DFT results

We ran SevenNet-l3i5 (machine-learned potential) on ordered PbZnS1.5Te0.5 [R3m, #160] (on the lattice of Cd2Zn2S3Te) (remark: without LO-TO splitting) and found that its top zone-centre optical mode is 350 cm-1.
When iron [Fm-3m, #225] is calculated with DFT (LDA) (remark: doubtful), the volume per atom is 10 A^3/atom. Measurements on it find a volume of 11.58 Å³/atom (diffraction).
We ran AM05 on ordered Sr0.5Ca0.5WO4 [I-4, #82] (remark: doubtful) and found that its effective mass of electrons is 3.11 m_e.
We ran DFT-PBEsol on Pt6AuMn [Fm-3m, #225] (remark: not the ground state; doubtful) and found that its density of states N(E) averaged over approximately E_F ± 0.2 eV is 0.989 states/eV per atom.
When TiTa2Mo6 [P-31m, #162] is calculated with PET-OMat-S (machine-learned potential), the compression modulus is 220 GPa.
We ran PET-OMAD-S (machine-learned potential) on Cu2ZnSnS4 [P-42m] (-3.6% biaxial strain in the (001) plane) and found that its volume per atom is 19 A^3/atom. In the lab, unstrained Cu2ZnSnS4 (I-4) shows a volume of 20.02 Å³/atom (293 K, diffraction).
When BaCdOPo [P63mc] is calculated with PET-MAD-S 1.6 (machine-learned potential), the G_H is 19.90 GPa, the Young's modulus E in the Hill approximation is 51.86 GPa, the elastic stiffness c11 is 77.64 GPa, the elastic stiffness c12 is 38.48 GPa, the elastic stiffness c13 is 28.52 GPa and the elastic stiffness c33 is 57.15 GPa.
We ran SG4 on gamma''-NbNi3 [I4/mmm, #139] (+1% uniaxial strain along [110]) and found that its volume per atom is 12 A^3/atom. In the lab, unstrained NbNi3 (I4/mmm) shows a volume of 12.14 Å³/atom (diffraction).
When Na3Sc2AlSb3H3 [R3, #146] is calculated with MS1, the volume per atom is 23 A^3/atom.
When ordered Ta0.5Nb0.5Mo3 [P4/mmm, #123] (-1% biaxial strain in the (100) plane) is calculated with DFT-r2SCAN, the c lattice constant is 6.308 angstrom, the ρ_calc is 11.05 g/cc, the mean nearest-neighbor separation is 2.728 angstrom, the shortest center-to-vertex distance in the Nb coordination polyhedron is 2.729 angstrom, the maximum first-shell Nb–neighbour separation r_max is 2.762 angstrom and the lattice strain perpendicular to the (100) planes is 0.934 %.
We ran DFT-r2SCAN on SrRhNi [Imma, #74] and found that its volume per atom is 18 A^3/atom.
We ran DFT-r2SCAN on Mg3HgZn2S2Se4 [P1, #1] and found that its maximum zone-centre vibrational frequency of the computational cell is 342.0 cm-1 and its Mg2ZnSSe2–Hg2ZnSSe2 mixing energy (Imm2 endmembers as reference) is 1.159 meV atom⁻¹.
We ran PET-OMat-S (machine-learned potential) on ordered In0.25Al0.75Sb0.25As0.75 [P3m1, #156] (+3% biaxial strain in the (10-10) plane, other dimensions held) and found that its lowest optical-branch frequency at the BZ center (negative for an imaginary mode) is 42.77 cm-1.
When Ag2CdSiS2Se2 [Fmm2, #42] is calculated with DFT-r2SCAN, the lowest optical-branch frequency at the BZ center (negative for an imaginary mode) is 30.79 cm-1, the mean phonon thermal conductivity κ_ph at a temperature of 300 K is 0.612 W/mK and the average κ_L at 300 K (isotopically pure) is 0.618 W/mK.
When Cs2SeI4 [I4/mmm] (on the lattice of Cs2TeI4) is calculated with HISS, the theoretical direct gap E_g,dir is 3.047 eV.
We ran DFT-HSE06 on Bi2Ti4O11 [C2/m] (+1% uniaxial strain along [010], other dimensions held) and found that its lowest optical-branch frequency at the BZ center (negative for an imaginary mode) is -74.12 cm-1.